Cr2GeC MAX phase (space group P63/mmc) was studied in MS2, where its mean atomic volume equals 11.4 Å^3/atom.
antifluorite potassium telluride was studied in vdW-DF-cx, where its cell parameter a equals 8.141 Å. When K2Te (Fm-3m) is measured, a = 8.168 Å (antifluorite).
Within B3LYP, double perovskite lanthanum magnesium titanate is found to have a ΔH$_f$ of -3.57 eV/atom.
Rh2O3 (space group R-3c) was studied in rVV10, where its cell parameter a equals 5.233 Å and its lattice parameter c equals 14.042 Å. Experimentally, it has a = 5.11, c = 13.82 Å (corundum type).
Within r²SCAN, lanthanum tritelluride (space group Cmcm) is found to have a mean atomic volume of 33.4 Å^3/atom.
vacancy-ordered double perovskite cesium tellurium bromide was studied in HSE06, where its calculated band gap equals 2.86 eV. Measurements on Cs2TeBr6 (Fm-3m) find an optical gap of 2.68 eV (powder, UV-visible absorption).
orthorhombic ytterbium ferrite was studied in PBEsol, where its net magnetic moment μ equals 0.69 μB per atom. Experiment gives it a saturation moment per atom of 0.009 μB (orthoferrite, in a saturating field, weak ferromagnetic moment of canted antiferromagnet).
Within PBEsol, chalcopyrite zinc germanium phosphide (space group I$\bar{4}$2d) is found to have a lattice parameter c of 10.701 Å. As measured, it has a = 5.465, c = 10.771 Å (chalcopyrite, 298 K).
Within LDA, Heusler Ni$_2$HfGa is found to have a net magnetic moment μ of 0.00 μB per atom.
Within r2SCAN0, beryllium carbide (space group Fm$\bar{3}$m) is found to have a shear modulus (isotropic average) of 255 GPa, a polycrystalline Young's modulus E of 548 GPa, an aggregate Poisson's ratio of 0.0745, a second-order elastic constant C$_{11}$ of 632 GPa, a second-order elastic constant C$_{12}$ of 6.3 GPa and a second-order elastic constant C$_{13}$ of 6.3 GPa. Measurements on it find a Young's modulus of 313.81 GPa (293 K) and a Poisson's ratio of 0.1.
Within PBEsol, AlB2-type NbB2 (space group P6/mmm) is found to have a cell parameter a of 3.097 Å. When it is measured, a = 3.086, c = 3.318 Å (AlB2 type).
Within PBE+D3, GdScS3 (space group Pnma) (remark: in its own antiferromagnetic order) is found to have a net magnetic moment μ of 0.00 μB per atom.
Within r2SCAN0, lanthanum phosphate (space group P2$_1$/c) is found to have a ΔH$_f$ of -3.40 eV/atom. In the lab, it shows a formation enthalpy of -1994 kJ/mol (powder, 298 K, oxide melt solution calorimetry).
B33 ZrPd was studied in PBE0, where its ΔH$_f$ equals -0.77 eV/atom. Experimentally, ZrPd (Cm) has a formation enthalpy of -122.6 kJ/mol (high-temperature mixing calorimetry at 1400 K).
Zr$_2$InC MAX phase was studied in r²SCAN, where its E$_{coh}$ equals 6.17 eV/atom.
Within PBE+D3, half-Heusler LuPtBi is found to have a cell parameter a of 6.597 Å. Experimentally, it has a = 6.58 Å (half-Heusler (MgAgAs type), single crystal, X-ray diffraction).
KClO4 (space group Pnma) was studied in LDA, where its ΔH$_f$ equals -1.01 eV/atom. In experiments on it, the formation enthalpy is -432.75 kJ/mol (298 K).
Within r2SCAN+D3, YAl2 (space group Fd-3m) is found to have a second-order elastic constant C$_{33}$ of 196 GPa, a second-order elastic constant C$_{44}$ of 65.7 GPa and a second-order elastic constant C$_{66}$ of 65.7 GPa.
Within PBE+D3, KIO4 (space group I41/a) is found to have a cell parameter a of 5.772 Å and a lattice parameter c of 12.644 Å. In the lab, it shows a = 5.75, c = 12.63 Å (tetragonal).
Within AM05, Heusler Co$_2$MnSn is found to have a Co spin moment of 0.99 μB and a Mn spin moment of 3.07 μB. As measured, it has an ordered moment of 0.75 μB (L2_1, for Co) and an ordered moment of 4 μB (L2_1, for Mn).
Within vdW-DF2, B3 Cr5 (space group I4/mcm) is found to have a mean atomic volume of 9.6 Å^3/atom. In experiments on it, the volume is 9.91 Å³/atom (diffraction).
Within r2SCAN0, cesium chromate (space group Pnma) is found to have a ΔH$_f$ of -1.91 eV/atom. Measurements on it find a formation enthalpy of -2.116 eV/atom (orthorhombic).
potassium fluoride (space group Fm$\bar{3}$m) was studied in r²SCAN, where its highest zone-center phonon frequency with LO-TO splitting equals 324 cm⁻¹ and its longitudinal optical phonon frequency at the Γ point equals 324 cm⁻¹. Experimentally, it has a zone-centre LO phonon of 326 cm⁻¹ (cubic).
Within r²SCAN, Ba1 S5 Sn2 (space group Pccn) is found to have an E$_{coh}$ of 3.91 eV/atom.
Within r²SCAN, delafossite copper indium oxide (space group R$\bar{3}$m) is found to have a mean atomic volume of 13.7 Å^3/atom. When it is measured, the volume is 13.60 Å³/atom (diffraction).
Within r2SCAN+D4, Ni1 Sb1 Y1 (space group F$\bar{4}$3m) is found to have a calculated band gap of 0.40 eV.
Within optB86b-vdW, hafnium indium carbide MAX phase is found to have a mean atomic volume of 17.5 Å^3/atom.
Within PBE+D3, YGa (space group Cmcm) is found to have a ΔH$_f$ of -0.70 eV/atom. As measured, YGa (Cmcm) has a formation enthalpy of -140 kJ/mol, or -0.74 eV/atom (powder, high-temperature direct synthesis calorimetry).
Cs1 O8 Te3 Y1 (space group R$\bar{3}$) was studied in HSE06, where its calculated band gap equals 4.72 eV.
Zn2In2S5 (space group R3m) was studied in B3LYP, where its ΔH$_f$ equals -0.76 eV/atom.
Within r2SCAN+U, rutile NiF2 (space group P42/mnm) is found to have a Ni spin moment of 1.75 μB. As measured, it has an ordered moment of 2 μB (rutile, for Ni).
spinel FeCr2S4 (space group Fd-3m) was studied in LAK (remark: in its own antiferromagnetic order), where its net magnetic moment μ equals 0.00 μB per atom. Experimentally, it has a saturation moment per atom of 0.214 μB (spinel).